| Compound | Symmetry | System | Method | Remark | Result | experiment |
|---|---|---|---|---|---|---|
| monoclinic K2CaZrSe4 | P2/m, monoclinic | - | HSE06 hybrid DFT | - | calculated smallest direct gap 1.597 eV | - |
| monoclinic In2Al6As6BiSb | Cm, monoclinic | [100]–[010] shear strain: +4.5% | DFT (PBEsol) | doubtful: the gap is so narrow that the bands may be crossed or inverted | calculated smallest direct gap 0.097 eV | - |
| tetragonal LiBiO2 | P4/nmm, tetragonal | - | r²SCAN+D3(BJ) | - | calculated smallest direct gap 1.268 eV | - |
| orthorhombic BaSrZnBi2 | Cmc21, orthorhombic | in the unit cell of BaCaZnBi2 | r2SCAN meta-GGA | - | calculated smallest direct gap 0.374 eV | - |
| tetragonal Cu2CdGeSe4 | I-4, tetragonal | in the unit cell of Cu2ZnGeSe4 | B3PW91 | - | calculated smallest direct gap 1.436 eV | unstrained Cu2CdGeSe4 (I-42m): band gap 1.14 eV (powder, external quantum efficiency edge) |
| monoclinic C10H6B2F4N4 | C2/m, monoclinic | pressurized to 4 GPa | r²SCAN+D3(BJ) | - | calculated smallest direct gap 3.907 eV | - |
| monoclinic HfZrPtS6 | Cm, monoclinic | - | HSE06 hybrid DFT | - | calculated smallest direct gap 1.917 eV | - |
| triclinic C5H6N2O5 | P-1, triclinic | - | HSE12s | - | calculated smallest direct gap 3.842 eV; hole mass (harmonic mean over directions) 2.133 m_e | - |
| CrF6 | R-3 | +1.5% biaxial strain in the (11-20) plane, other dimensions held | mBEEF | - | calculated smallest direct gap 1.987 eV | - |
| trigonal Ga6Te2Se3S | P3m1, trigonal | - | HSE06+D3(BJ) | - | calculated smallest direct gap 1.355 eV; hole mass (harmonic mean over directions) 0.298 m_e | - |
| rhombohedral LiAlSe2 | R3m, rhombohedral | - | vdW-DF-cx | - | calculated smallest direct gap 0.761 eV | LiAlSe2 (Pna21): band gap 3.6 eV (powder, optical band gap) |
| orthorhombic BaPbSn2O6 | Amm2, orthorhombic | - | r2SCAN meta-GGA | - | calculated smallest direct gap 1.959 eV | - |
| Mg2HfGeO6 | R3 | +2.4% uniaxial strain along [0001] | HSE06 hybrid DFT | - | calculated smallest direct gap 5.885 eV; hole mass (harmonic mean over directions) 1.478 m_e; energy relative to the unstrained cell 4.047 meV/atom; uniaxial stress, positive in tension 5.412 GPa | - |
| C24H22N2O4 | P-1 | - | r²SCAN+D3(BJ) | - | calculated smallest direct gap 2.088 eV | - |
| orthorhombic BaLa2O4 | Cmcm, orthorhombic | +1.5% axial strain in the [100] direction | DFT (PBEsol) | - | calculated smallest direct gap 2.620 eV | - |
| orthorhombic In3GaP4 | Amm2, orthorhombic | +2.25% biaxial (001) strain at constant perpendicular cell length | GLLB-SC | - | calculated smallest direct gap 1.003 eV | In0.75Ga0.25P (P63mc): band gap 1.6 eV (nanostructure, 10 K, photoluminescence assigned to band-to-band emission) |
| orthorhombic K2MgI4 | Cmmm, orthorhombic | - | HSE06 hybrid DFT | - | calculated smallest direct gap 4.191 eV | - |
| wolframite-type ScTaO4 | P2/c | -2.4% uniaxial strain along [010] | HSE06 hybrid DFT | - | calculated smallest direct gap 5.731 eV | - |
| orthorhombic In3GaAs2Sb2 | Pmm2, orthorhombic | +3% isotropic strain within the (001) plane | M05 | - | calculated smallest direct gap 0.790 eV | - |
| tetragonal Ag2InGaSe4 | I-4, tetragonal | - | evGW0@PBEsol | - | calculated smallest direct gap 2.532 eV | AgGa0.5In0.5Se2 (alloy, I-42d): band gap 1.4 eV (optical transmission edge) |
| tetragonal CaAl2S4 | I422, tetragonal | -1.6% axial strain in the [100] direction | evGW0@r²SCAN | - | calculated smallest direct gap 5.550 eV | unstrained CaAl2S4 (Fddd): band gap 4.63 eV (single crystal, 300 K, optical energy gap) |
| trigonal GeSc4Se7 | P-3m1, trigonal | +2.25% strain along [11-20], no Poisson relaxation | rev-vdW-DF2 | - | calculated smallest direct gap 1.279 eV | - |
| monoclinic C20H12F2N4O4 | C2/c, monoclinic | +1.5% biaxial (100) strain at constant perpendicular cell length | RS-DDH | - | calculated smallest direct gap 3.776 eV | - |
| AlB3N2P2 | - | two-dimensional crystal | GW (G0W0@r²SCAN) | - | calculated smallest direct gap 4.170 eV | - |